First-principles data

When Al3In3P4As2 in P3m1, no. 156 is calculated with GGA-PBEsol (remark: doubtful: two programs disagree under PBEsol), the CBM effective mass is 0.36 m_0.

We ran DFT-LDA on Ca2MgPAs in Cmc21, no. 36 (+0.8% biaxial strain in the (010) plane) and found that its total energy per atom referenced to zero strain is 0.920 meV/atom and its ⟨σ∥⟩ (tension positive) is 0.831 GPa.

We ran GGA-PBEsol on hcp Ag in P63/mmc (-1% biaxial strain in the (11-20) plane) and found that its near-Fermi-level density of states (DOS, window half-width ≈ 0.2 eV) is 0.279 states/eV per atom, its mean Fermi velocity ⟨vF⟩ is 13.38 10⁵ m/s, its total energy per atom referenced to zero strain is 1.295 meV/atom and its ⟨σ∥⟩ (tension positive) is -1.400 GPa.

We ran GGA-PBEsol on HfTaNbCu in F-43m, no. 216 and found that its C44 is 83.60 GPa, its direction-averaged Drude plasma frequency is 4.866 eV, its directionally averaged resistivity–mean free path product is 9.251 10⁻¹⁶ Ω m², its νH is 0.335, its aggregate compressional wave velocity VP is 4.420 km/s and its transverse acoustic velocity vT in polycrystalline form is 2.200 km/s.

We ran r2SCAN meta-GGA on Ti2Zr4B3C in C2, no. 5 and found that its formation energy from the elements is -0.51 eV/atom.

We ran r2SCAN+SOC on Ba2CaScSb2 in P-4m2, no. 115 and found that its formation energy from the elements is -0.92 eV/atom.

We ran GGA-PBEsol on MgTiTa in P4/nmm and found that its calculated bandgap energy is 0.00 eV.

When HfSn2GeO8 in Cmm2, no. 35 is calculated with vdW-DF-cx (remark: doubtful: it includes the strain energy of another functional's geometry), the formation energy from the elements is -2.27 eV/atom.

We ran PET-OMat-S (machine-learned potential) on TaVSn2 in I4mm and found that its atomic volume is 21.3 Å3/atom.

We ran WC on beta-ZrSi in Cmcm, no. 63 (+2% biaxial strain in the (010) plane) (remark: doubtful) and found that its mean Fermi velocity ⟨vF⟩ is 4.119 10⁵ m/s.

When TaIrSn in F-43m is calculated with r2SCAN meta-GGA, the formation energy from the elements is -0.63 eV/atom.

When WCo in Pmma, no. 51 is calculated with MS-PBEl, the calculated bandgap energy is 0.00 eV.

We ran GGA-PBEsol on Ba2CN2O in R-3m, no. 166 and found that its CBM effective mass is 0.85 m_0.

We ran GGA-PBEsol on ordered CuIn0.5Al0.5SSe in C2, no. 5 and found that its atomic volume is 20.9 Å3/atom.

We ran GGA-PBEsol on Ca2AuO2Br in R-3m and found that its B0 is 62 GPa.

We ran SevenNet-l3i5+D3(BJ) (machine-learned potential) on KNa2Sb in Fm-3m, no. 225 and found that its atomic volume is 27.5 Å3/atom.

We ran GGA-PBEsol on Heusler CrFe2Ga and found that its near-Fermi-level density of states (DOS, window half-width ≈ 0.2 eV) is 1.042 states/eV per atom, its mean Fermi velocity ⟨vF⟩ is 1.197 10⁵ m/s, its DOS spin polarization near EF is 84.42 % and its maximum atom-resolved spin moment is 1.116 μ_B.

When Ti4C2GeZn in P-6m2, no. 187 is calculated with DFT-LDA, the calculated bandgap energy is 0.00 eV.

When BaLi4As2 in R-3m, no. 166 is calculated with HSE06 hybrid DFT, the calculated smallest direct gap is 1.800 eV and the harmonic mean of the directional hole effective masses is 0.392 m_0.

We ran rVV10 on Ge2TeSe4S2 in C2, no. 5 (remark: without LO-TO splitting) and found that its highest optical phonon frequency at Γ is 287 cm-1.

When Cd5Se3Te2 in Imm2 (+1.6% biaxial strain in the (010) plane, other dimensions held) is calculated with r2SCAN meta-GGA, the calculated smallest direct gap is 0.873 eV. In experiments on CdSe0.6Te0.4 (hexagonal, P63mc), the band gap is 1.55 eV (film, optical absorption).

When TaTiW6 in P4/mmm, no. 123 is calculated with LAK, the formation energy from the elements is -0.04 eV/atom.

When N in C2221, no. 20 (at 3 GPa) is calculated with vdW-DF3-opt1, the calculated smallest direct gap is 6.758 eV. In experiments on N2 (Pa-3), the optical gap is 8.5 eV (film, 6 K, VUV absorption).

We ran DFT-LDA on PdPbF6 in R-3, no. 148 and found that its calculated bandgap energy is 1.37 eV.

When Pb4CdTeSe4 in I4/m, no. 87 is calculated with GGA-PBEsol (remark: doubtful: the gap is so narrow that the bands may be inverted), the CBM effective mass is 0.19 m_0.

When MgGeN2 in Cm, no. 8 is calculated with RPA@r2SCAN, the formation energy from the elements is -0.62 eV/atom.

When TlRbSe in F-43m, no. 216 is calculated with GGA-PBEsol, the harmonic mean of the directional hole effective masses is 0.967 m_0, the C11 is 32.20 GPa, the C12 is 15.42 GPa and the C44 is -4.44 GPa.

We ran r2SCAN meta-GGA on In4CN2O in I-42m, no. 121 (remark: metallic, and in good metals electrons carry most of the heat; the lattice part leaves out scattering by electrons, so may be too high) and found that its softest optical mode frequency at q = 0 (negative if unstable) is 109.8 cm-1, its κl,avg (300 K) is 49.27 W m⁻¹ K⁻¹, its κL (⊥ c, 300 K) is 50.15 W m⁻¹ K⁻¹, its lattice thermal conductivity in the c direction at room temperature is 47.52 W m⁻¹ K⁻¹ and its orientation-averaged phonon thermal conductivity at room temperature for isotopically pure material is 49.59 W m⁻¹ K⁻¹.

When ordered BeCd0.5Zn0.5S2 in P3m1, no. 156 is calculated with MACE-MPA-0 (machine-learned potential), the atomic volume is 18.6 Å3/atom.

We ran GGA-PBEsol on SiGe in R-3m (+2% biaxial strain in the (11-20) plane) and found that its atomic volume is 22.0 Å3/atom.

We ran GGA-PBEsol on CdGa2Te2Se2 in C2, no. 5 and found that its softest optical mode frequency at q = 0 (negative if unstable) is 51.74 cm-1.

When Sc2MoAlGa2 in C2/m, no. 12 is calculated with r2SCAN meta-GGA, the average bond length from Al to its 6 closest atoms is 2.650 Å and the average bond length from Ga to its 6 closest atoms is 2.656 Å.